HSE06@PBE gives CdZnSSe (Pmm2) (uniaxial [010] strain of +1.2%) a calculated band-gap energy of 1.91 eV. In the lab, Cd0.5Zn0.5S0.5Se0.5 (wurtzite, P63mc) shows a band gap of 2.45 eV (film, 300 K, optical transmission).
DFT (PBEsol) predicts that barium iron tantalate (P4/mmm) has a density of electronic states g(E) within roughly 0.2 eV on either side of the Fermi level of 0.234 states/eV per atom, a spin polarization near the Fermi level of -50.72 % and a largest on-site spin moment of 3.256 μB.
DFT (PBEsol) gives InGaAlN3 (P3m1) (+2.25% biaxial strain in the (0001) plane) a calculated smallest direct gap of 0.635 eV.
DFT-LDA predicts that CuSnO$_{2}$ (P4mm) (remark: doubtful: it relaxed to a cell whose proportions differ from the given one's by over 8%) has a wavenumber of the lowest-lying optical phonon at the Brillouin zone centre (negative if imaginary) of 159.5 cm^-1.
DFT (PBE) predicts that silver tantalate (R$\bar{3}$c) has a direction-averaged hole mass m$_{h}$ (harmonic mean) of 1.845 mₑ.
PBE0@PBE predicts that spinel magnesium gallate (+1.5% equibiaxial strain in (001)) has a calculated smallest direct gap of 5.877 eV.
DFT (PBE) gives GaTa (Cmmm) (+3% strain along the [010] axis, no transverse cell relaxation) (remark: without LO-TO splitting) an ω$_{max}$(Γ) of 224 cm^-1.
DFT (PBEsol) gives a sheet of ZnSiCl6 an average distance from each atom to its closest neighbor of 2.247 Å, a separation of the outermost nuclei along the surface normal of 2.608 Å, a lattice parameter a of 5.981 Å and an average distance from the Si site to its 6 nearest neighbors of 2.220 Å.
GFN1-xTB (tight binding) predicts that ordered Ga$_{0.5}$Al$_{0.5}$P (P3m1) (uniaxial [0001] strain of -1.6%) has a strain-induced change in total energy of 2.341 meV per atom and an axial stress under uniaxial loading (tensile positive) of -2.037 GPa.
DFT-LDA gives CdZn2STe2 (Cm) a wavenumber of the lowest-lying optical phonon at the Brillouin zone centre (negative if imaginary) of 44.05 cm^-1.
PBE+U predicts that spinel ZFO has a lattice parameter a of 8.539 Å. Experiment gives ZnFe2O4 (Fd-3m) a = 8.43 Å (franklinite, spinel).
PET-OMat-S+D3(BJ) (machine-learned potential) predicts that SnPtS$_{4}$ (P3m1) has a wavenumber of the lowest-lying optical phonon at the Brillouin zone centre (negative if imaginary) of 32.59 cm^-1.
DFT-LDA gives Hf$_{2}$Zr$_{2}$SnO$_{10}$ (R$\bar{3}$m) a calculated smallest direct gap of 3.030 eV.
SevenNet-l3i5 (machine-learned potential) gives TiZr2Si (R-3m) (remark: not the ground state) a highest Gamma-point phonon wavenumber of the calculated cell of 272.1 cm^-1.
AM05 gives CsPbBr$_{2}$Cl (P4/mmm) (+2% equibiaxial strain in (110)) (remark: without LO-TO splitting) an ω$_{max}$(Γ) of 107 cm^-1.
DFT (r2SCAN) gives Heusler LiNi$_{2}$Sn (+2% (110) biaxial strain, out-of-plane dimension fixed) a density of electronic states g(E) within roughly 0.2 eV on either side of the Fermi level of 0.628 states/eV per atom, a mean Fermi speed of 5.240 10⁵ m/s, a strain-induced change in total energy of 8.869 meV per atom and an average of the two in-plane principal stresses (tension taken as positive) of 5.127 GPa.